Calculated properties

NaBiTeSe (R-3m) was studied in AMSET without the carriers' screening of phonons (r²SCAN's bands fitted to HSE06's, with spin-orbit coupling), where its share of polar phonons in the pure crystal's scattering of holes at 900 K equals 95 %, its ratio of the best axis's peak power factor with holes at 900 K by AMSET to the worst axis's at that doping equals 3.4, its peak power factor with holes at 900 K by AMSET along the best axis equals 19.6 μW/(cm K²), its conductivity with 10¹⁹ holes per cm³ at 900 K by AMSET equals 3 S/cm and its mobility with 10¹⁹ holes per cm³ at 900 K by AMSET equals 2 cm²/(V s).
Within HSE06, RaTe (radium telluride) (Fm$\bar{3}$m, #225) is found to have a computed band gap of 2.59 eV.
Within HSE06, KBiO$_3$ (potassium bismuth oxide) (Cmcm, #63) is found to have a computed least direct gap of 2.10 eV, a density of 6.49 g/cm³ and an energy above competing phases of 52 meV/atom.
Within r²SCAN, SrMnVO$_5$ (strontium manganese vanadium oxide) (Pbam, #55) is found to have a bulk modulus of 122 GPa.
Within r²SCAN, CrO$_2$ (chromium oxide) (I4/m, #87) is found to have a largest atomic moment of 1.80 μB, a magnetisation of 0.67 T, a size of the spin polarisation at Fermi level of 100 % and a lead of parallel spins over the best other order of 53 meV per magnetic atom. Experimentally, CrO2 (P42/mnm) has a saturation magnetisation of 0.647 T (298 K).
Y$_3$Ga$_4$Se (yttrium gallium selenide) (R$\bar{3}$m, #166) was studied in r²SCAN, where its magnetic moment equals 0.00 μB/atom.
Within the bands' velocities (r²SCAN, with PBEsol's spin-orbit correction), LiHf$_3$N$_4$ (lithium hafnium nitride) (Pm$\bar{3}$m, #221) (spin-orbit: if heavy) is found to have a plasma energy in r2SCAN, with any correction for spin-orbit coupling of 5.36 eV.
Within Boltzmann equation in r²SCAN, AlNbO$_4$ (aluminum niobium oxide) (I4$_1$md, #109) (temperature: 300) is found to have a mean lattice thermal conductivity in r2SCAN at 300 K of 6.4 W/(m K), a lattice thermal conductivity in its worst direction at 300 K by the Boltzmann equation in r2SCAN of 5.28 W/(m K), a ratio of the best direction's lattice thermal conductivity to the worst's at 300 K by the Boltzmann equation in r2SCAN of 1.31, a mean width of the phonons, as a share of their frequency, at 300 K by the Boltzmann equation in r2SCAN of 3.53 % and a share of the lattice thermal conductivity that is tunnelling between modes at 300 K by the Boltzmann equation in r2SCAN of 10.48 %. When AlNbO4 (C2/m) is measured, the thermal conductivity is 2 W/(m K) (polycrystal, 90.6% dense, 298 K, laser flash with DSC heat capacity).
The (110) surface of Er4Pt3Ga (Pmm2) was studied in r²SCAN, where its surface energy equals 1.22 J/m2.
Within r²SCAN, Ba$_2$VMoO$_6$ (barium vanadium molybdenum oxide) (Fm$\bar{3}$m, #225) is found to have a bulk modulus of 149 GPa.
Mg5Ga6O14 (P-1) was studied in r²SCAN, where its formation energy equals -2.44 eV/atom.
Within r²SCAN, TeO3 (R-3c) is found to have a density of 6.32 g/cm³, an energy above competing phases of -52 meV/atom and a cohesive energy of 3.63 eV/atom. In the lab, TeO3 (R-3c) shows a density of 5.1 g/cm³.
Within PBEsol, Nb3W (Fm-3m) is found to have a volume of 16.9 Å³/atom.
Within r²SCAN, a (001) slab of Cs$_2$LuGaO$_4$ (cesium lutetium gallium oxide) (Cc, #9) (remark: may be polar) is found to have a surface energy of 0.71 J/m2.
kolymite (Hg$_6$Cu$_7$) was studied in r²SCAN, where its volume equals 16.3 Å³/atom.
Within Boltzmann equation in the hybrid HSE06, with Hf's mass set to 118.7, RaHfO3 (Pm-3m) (temperature: 300, mass of: Hf, mass: 118.7) is found to have a mean lattice thermal conductivity at 300 K by the Boltzmann equation in HSE06, with one element's mass changed of 11.20 W/(m K), a lattice thermal conductivity in its best direction at 300 K by the Boltzmann equation in HSE06, with one element's mass changed of 11.20 W/(m K), a lattice thermal conductivity in its worst direction at 300 K by the Boltzmann equation in HSE06, with one element's mass changed of 11.20 W/(m K), a ratio of the best direction's lattice thermal conductivity to the worst's at 300 K by the Boltzmann equation in HSE06, with one element's mass changed of 1.00, a mean lattice thermal conductivity with one isotope of each element at 300 K by the Boltzmann equation in HSE06, with one element's mass changed of 11.23 W/(m K) and a mean width of the phonons, as a share of their frequency, at 300 K by the Boltzmann equation in HSE06, with one element's mass changed of 1.70 %.
Within HSE06, Sc(C$_2$H$_3$O$_3$N$_2$)(OH)F (P2$_1$, #4) (remark: without LO-TO splitting) is found to have a highest zone-center phonon of 3752 cm-1.
Within r²SCAN, from the Fermi surface, Ac$_2$Te$_3$S$_2$ (Cmmm, #65) is found to have a mean plasma frequency of 5.84 eV.
Within a model fitted to full electron-phonon transport (PBEsol, on bands fitted to HSE06's, with spin-orbit coupling), zinc-blende GaP (F-43m) is found to have a best power factor with holes, as a mean over directions, by a model fitted to full matrix elements of 25 μW/(cm K²).
Mn2FeNiB2 (Fmm2) was studied in r²SCAN, where its density equals 7.61 g/cm³, its energy above competing phases equals 148 meV/atom, its cohesive energy equals 4.91 eV/atom and its states at Fermi level equals 0.51 per eV per atom.
Within r²SCAN+rVV10, CuRb$_3$O$_2$F$_2$ (Immm, #71) is found to have a volume of 19.5 Å³/atom.
AlBe$_4$PSe$_4$ (Cmc2$_1$, #36) was studied in HSE06, where its computed least direct gap equals 3.84 eV, its computed band gap with spin-orbit coupling equals 3.54 eV, its density equals 3.83 g/cm³ and its energy above competing phases equals 33 meV/atom.
Dy3ScAlS7 (P63) was studied in r²SCAN+rVV10, where its shear modulus equals 39 GPa and its Young's modulus equals 97 GPa.
Within r²SCAN, Ta10Ga5GeC2 (Amm2) is found to have a magnetic moment of 0.00 μB/atom.
Within r²SCAN, cubic GeTe(210) surface (Fm$\bar{3}$m, #225) (remark: perhaps lowered by a distortion) is found to have a surface energy of 0.23 J/m2.
Within r²SCAN+rVV10, Sn$_2$InAuZn$_2$Te$_8$ (P$\bar{4}$, #81) is found to have a formation energy of -0.29 eV/atom.
GaN (gallium nitride) (P4$_2$/mnm, #136) was studied in G₀W₀@r²SCAN (with r²SCAN's spin-orbit coupling added), where its computed least direct gap by G0W0 with spin-orbit coupling equals 3.48 eV and its computed excess of the least direct gap over the band gap by G0W0 with spin-orbit coupling equals 0.00 eV.
ScMgNaTeSe$_2$(010) surface (Imm2, #44) was studied in r²SCAN, where its surface energy equals 0.29 J/m2.
RuS$_2$ (ruthenium sulfide) (Pbca, #61) was studied in HSE06, where its highest vibration at Γ, without the longitudinal shift, in HSE06 equals 468 cm⁻¹, its strength of the strongest infrared line in HSE06 equals 157 km/mol per formula unit, its strength per volume of all the infrared lines in HSE06 equals 14.02 km/mol per Å³, its share of the strongest infrared line in the strength of all, in HSE06 equals 25 % and its frequency of the strongest infrared line in HSE06 equals 396 cm⁻¹.
Within r²SCAN, of the electrons alone, at long wavelengths, ordered GeSe$_{0.25}$S$_{1.75}$ (C2/c, #15) is found to have a birefringence of 0.227 and a refractive index of 2.253.
Within r²SCAN, Sc$_2$BO (Cmcm, #63) is found to have a formation energy of -1.87 eV/atom.
Within HSE06 with spin-orbit coupling, GeSbSe (C2/m, #12) is found to have an inversion energy by HSE06 (negative if inverted) of 1.20 eV, a band gap by HSE06 with spin-orbit coupling of 0.37 eV and a topological band gap by HSE06 of 0.00 eV.